First-principles data

LaCuGa2 in R-3m; HSE03; N(E) within ~0.2 eV of EF 0.408 states/eV per atom; mean Fermi speed 6.254 10⁵ m/s
YZnP in P-6m2; PBEsol (remark: doubtful); 300 K lattice-scattering resistivity in the basal plane 41.25 μΩ-cm; phonon resistivity ρph parallel to c at room temperature 52.31 μΩ-cm; electron-phonon interaction constant lambda 0.174; electron mean free path at room temperature 18.57 nm
Ba2Al2O5 in I-42m; HLE16 (remark: doubtful); mh* (harmonic average over directions) 3.150 m_e
Rh2ZnAl in P4/mmm; HSE12s; lowest optical phonon frequency at Γ (imaginary shown as negative) 142.2 1/cm
Sr2RuAuSi2 in P-4m2; PET-MAD-S 1.6 (machine-learned potential) (remark: doubtful: it relaxed to a cell whose proportions differ from the given one's by over 8%); V/N 23.1 Å^3/atom
ordered In0.25Al0.75Sb0.25As0.75 in P3m1, under biaxial strain of +1.5% in the (10-10) plane; HSE06; lowest optical phonon frequency at Γ (imaginary shown as negative) 42.59 1/cm
Cs2Ge2O3 in R-3m, lattice parameters set to Cs2Sn2O3 values; r2SCAN; ⟨dNN⟩ 2.324 Å; mean distance between the germanium site and the 3 closest atoms 1.977 Å
Sr2RuAlO6 in Fm-3m, +1.5% equibiaxial strain in (001), other strain components zero; HSE12s (remark: not the ground state); calculated band gap 2.32 eV
rutile ruthenium dioxide, +3% equibiaxial strain in (110), other strain components zero; r2SCAN; resistivity ρ at 300 K 35.1 μΩ-cm [experiment: unstrained RuO2 (P42/mnm): resistivity = 50 μΩ cm (approximate value)]
TiPS in P4/nmm, lattice parameters set to ZrPS values; SG4; calculated band gap 0.00 eV
CuC2N2Se2 in P-1, on the lattice of CuC2N2S2; TASK; total magnetic moment per atom 0.14 μB/atom
NbTaGe in Fmmm; rev-vdW-DF2; N(E) within ~0.4 eV of EF 0.570 states/eV per atom
ordered Mg0.5Hg0.5S in R-3m; N12; mh* (harmonic average over directions) 1.026 m_e; elastic tensor component C11 56.88 GPa; elastic tensor component C12 23.95 GPa; elastic tensor component C13 30.68 GPa; elastic tensor component C33 199.9 GPa
ZrNiGe in P6_3mc; HSE06; N(E) within ~0.2 eV of EF 0.202 states/eV per atom
PdCu4Sb in F-43m, +2.25% shear, axes [001] and [110]; PET-OMAD-S (machine-learned potential); lowest optical phonon frequency at Γ (imaginary shown as negative) 15.46 1/cm
PbZn3Te4 in R3m; r²SCAN+rVV10; ΔHf -0.42 eV atom⁻¹
LaRhH6 in R-3m; r2SCAN; bulk modulus B 71 GPa
TaAu5 in Cmmm; PBEsol (remark: without LO-TO splitting); top zone-centre optical mode 148 1/cm
GaGeSb in R-3m; r2SCAN; calculated band gap 0.00 eV
GaPO4 (gallium phosphate) in Cmcm, lattice parameters set to GaVO4 values; r2SCAN; lowest optical phonon frequency at Γ (imaginary shown as negative) -93.19 1/cm; average high-frequency dielectric constant 3.189; static refractive index n(0) averaged over directions 1.786 [experiment: unstrained GaPO4 (P3121): electronic permittivity = 2.57 (optical); unstrained GaPO4 (cristobalite type): refractive index = 1.56 (at 589 nm)]
VSiSb in P4/nmm, on the lattice of NbSiSb; PBEsol (remark: doubtful); resistivity ρ at 300 K 38.1 μΩ-cm
Ni2Cu2Al in I4/mmm; EAM (force field) (remark: without LO-TO splitting); top zone-centre optical mode 281 1/cm
Sb2S2Se in R-3m; rVV10; V/N 26.2 Å^3/atom
LuScBiTe in P1; optPBE-vdW; calculated band gap 0.00 eV